First-principles data

B6N5P (#8), -1.5% biaxial strain in the (001) plane
functional: rev-vdW-DF2
calculated band gap: 0.00 eV

NbBiPb2O6 (#25), at 6 GPa
functional: r2SCAN+rVV10
calculated band gap: 1.13 eV

SnCdMgGeO6 (#146), +3% biaxial strain in the (0001) plane, other dimensions held
functional: vdW-DF-cx
calculated band gap: 0.79 eV

Ta3NbN4O4 (Cm), -1% biaxial strain in the (100) plane
functional: HSE06@PBE
calculated band gap: 3.52 eV

ScHg3C (Pm-3m)
functional: LDA (VWN)
calculated band gap: 0.00 eV

WSeTe (#186)
functional: r2SCAN meta-GGA
calculated band gap: 0.80 eV

Au3K3Sb2 (#166), +1.5% uniaxial strain along [0001], other dimensions held
functional: HSE06@PBE
calculated band gap: 1.59 eV

chalcopyrite LiInTe2 (I-42d)
functional: mBJ
calculated band gap: 2.17 eV
experiment: band gap 1.5 eV (tetragonal, direct)

Mg6S5Se (#156), +1% biaxial strain in the (10-10) plane
functional: PBE0@PBE
calculated band gap: 4.31 eV

GaInAsSb (#160), -2% biaxial strain in the (0001) plane
functional: r2SCAN meta-GGA
calculated band gap: 0.00 eV

BiSb3STe2Se3 (#8)
functional: r2SCAN+D3(BJ)
calculated band gap: 0.34 eV

smithsonite (ZnCO3) (R-3c)
functional: HSE06@PBE
calculated band gap: 5.84 eV

GaInN2 (#156), +0.5% biaxial strain in the (10-10) plane
functional: GW (G₀W₀@PBE)
calculated band gap: 0.46 eV
experiment: In0.5Ga0.5N (alloy, wurtzite, P63mc): band gap 1.75 eV (film, 295 K, optical absorption)

ZrTiO4 (#166)
functional: GGA-PBEsol
calculated band gap: 1.75 eV
experiment: ZrTiO4 (alloy, Pbcn): band gap 3.65 eV (diffuse reflectance at room temperature)

NbTaTiSi6 (#3)
functional: WC
calculated band gap: 0.00 eV

Al2PSb (#156)
functional: WC
calculated band gap: 0.25 eV